Computed values

We ran DFT (PBEsol) on hexagonal diamond Si (biaxially strained by +1.5% in the (0001) plane) and found that its V/N is 20.6 Å3/atom. Measurements on unstrained Si (Fd-3m) find a volume of 20.02 Å³/atom (diffraction).

We ran SCAN on BN (space group F-43m) (+3.6% uniaxial strain along [111], other dimensions held) and found that its E_strained − E_unstrained is 21.96 meV/atom and its uniaxial stress (tension positive) is 32.10 GPa.

When orthorhombic CuAg5 (space group Pmmm) is calculated with hybrid DFT (HSE06) (remark: without LO-TO splitting), the highest Γ-point phonon frequency is 161 cm⁻¹.

We ran rev-vdW-DF2 on cubic In3BN4 (space group P-43m) and found that its DOS near EF (about ±0.2 eV) is 0.052 states/eV per atom, its G_Hill is 75.21 GPa, its polycrystalline Young's modulus (Hill) is 194.9 GPa, its C11 is 228.8 GPa, its C12 is 124.1 GPa and its C44 is 95.87 GPa.

When cubic PtFe7 (space group Im-3m) is calculated with HSEsol, the net spin moment is 2.59 μB/atom.

When W2Cu (space group P-3m1) is calculated with SevenNet-0 (machine-learned potential) (remark: without LO-TO splitting), the highest Γ-point phonon frequency is 196 cm⁻¹.

When rhombohedral Al3WHf2 (space group R-3m) (uniaxial [0001] strain of +1.5%) is calculated with hybrid DFT (HSE06), the calculated band gap Eg is 0.00 eV.

When half-Heusler IrTiAs (space group F-43m) (biaxially strained by -1% in the (001) plane) is calculated with DFT (r2SCAN), the E_strained − E_unstrained is 2.602 meV/atom and the mean in-plane stress σ∥ (positive = tensile) is -2.317 GPa.

When chalcopyrite InAgSe2 (uniaxial [110] strain of -4.5%) is calculated with hybrid DFT (HSE06), the calculated smallest direct gap is 0.947 eV, the E_strained − E_unstrained is 7.946 meV/atom and the uniaxial stress (tension positive) is -1.961 GPa. Experiment gives unstrained InAgSe2 (I-42d) a band gap of 1.18 eV.

We ran optPBE-vdW on trigonal Sn2Ca (space group P-3m1) and found that its G_Hill is 17.02 GPa, its polycrystalline Young's modulus (Hill) is 44.14 GPa, its C11 is 68.80 GPa, its C12 is 30.06 GPa, its C13 is 24.07 GPa and its C33 is 42.85 GPa.

We ran r²SCAN+SOC on HfTaNb (space group Imma) and found that its DOS near EF (about ±0.2 eV) is 1.749 states/eV per atom.

When rhombohedral Al2BaB2O7 (space group R32) is calculated with DFT (r2SCAN), the ε(0) is 5.8.

When rhombohedral GaAgTe2 (space group R3m) is calculated with HSE03, the DOS near EF (about ±0.2 eV) is 0.141 states/eV per atom.

We ran DFT (r2SCAN) on orthorhombic Al2PtRh (space group Cmmm) (in the unit cell of RhNiAl2) and found that its softest optical mode frequency at q = 0 (negative if unstable) is 117.8 cm⁻¹.

When monoclinic Zr2P2O (space group C2/m) (biaxially strained by -1% in the (100) plane) is calculated with DFT (PBEsol), the V/N is 17.8 Å3/atom.

We ran r²SCAN+D3(BJ)-ATM on SrAl2S4 (space group I422) and found that its direction-averaged hole mass mh (harmonic mean) is 1.364 m_0.

We ran r²SCAN+D4 on rhombohedral ordered In0.75Al0.25P0.5As0.5 (space group R3m) and found that its V/N is 25.4 Å3/atom.

We ran optPBE-vdW on rhombohedral AgCaSCl (space group R3m) and found that its calculated smallest direct gap is 1.697 eV.

We ran optB88-vdW on trigonal ordered TaMoSe2.5Te1.5 (space group P3m1) and found that its net spin moment is 0.03 μB/atom.

We ran hybrid DFT (HSE06) on Ca2AuIn (space group P4/mmm) (remark: doubtful: it relaxed to a cell whose proportions differ from the given one's by over 8%) and found that its DOS near EF (about ±0.2 eV) is 0.535 states/eV per atom and its average band velocity magnitude at EF is 6.110 10⁵ m/s.

We ran vdW-DF-cx on KNaCdSnS4 (space group I-4) (remark: doubtful: it relaxed to a cell whose proportions differ from the given one's by over 8%) and found that its V/N is 26.4 Å3/atom.

We ran DFT (r2SCAN) on Sb2Te3 (space group Fdd2) and found that its E_form is -0.04 eV atom⁻¹. Measurements on Sb2Te3 (rhombohedral, R-3m) find a formation enthalpy of -56.5 kJ/mol (298 K).

When AlInTeS5 (space group P1) is calculated with DFT (PBEsol), the G_Hill is 12.90 GPa, the polycrystalline Young's modulus (Hill) is 32.67 GPa, the Voigt-Reuss-Hill Poisson ratio ν_VRH is 0.267, the polycrystalline longitudinal elastic wave velocity vl is 3.387 km/s and the transverse wave speed cT in a polycrystalline solid is 1.911 km/s.

We ran hybrid DFT (HSE06) on rock-salt HfC (biaxially strained by +1% in the (111) plane) (remark: without LO-TO splitting) and found that its highest Γ-point phonon frequency is 412 cm⁻¹.

We ran r²SCAN+SOC on orthorhombic Ta3W (space group Cmmm) and found that its calculated band gap Eg is 0.00 eV.

When tetragonal InCu2Rh (space group I-4m2) (in the unit cell of RhZn2In) is calculated with SCAN, the DOS near EF (about ±0.2 eV) is 0.470 states/eV per atom and the average band velocity magnitude at EF is 5.951 10⁵ m/s.

We ran DFT (PBEsol) on zinc-blende AlAs (space group F-43m) (-3% uniaxial strain along [110]) and found that its E_strained − E_unstrained is 7.118 meV/atom and its uniaxial stress (tension positive) is -3.369 GPa.

When Ga2Sc2AlN5 (space group R3m) is calculated with PET-OMat-S (machine-learned potential) (remark: without LO-TO splitting), the highest Γ-point phonon frequency is 699 cm⁻¹.

We ran DFT (r2SCAN) on monoclinic ordered Mg0.4Zn0.6Se0.6Te0.2S0.2 (space group Cm) and found that its one-third of the trace of the high-frequency dielectric tensor is 5.578 and its n_avg (long-wavelength limit, mean over directions) is 2.362.

When monoclinic PbSnSi2O8 (space group C2/m) is calculated with r²SCAN50, the calculated smallest direct gap is 6.249 eV.

We ran DFT (PBEsol) on trigonal Ti5NbC6 (space group P-3m1) (uniaxial [0001] strain of +1.5%) and found that its DOS near EF (about ±0.4 eV) is 0.225 states/eV per atom, its E_strained − E_unstrained is 3.119 meV/atom and its uniaxial stress (tension positive) is 6.684 GPa.

When wurtzite BeTe (space group P63mc) is calculated with GFN1-xTB (tight binding), the V/N is 21.4 Å3/atom.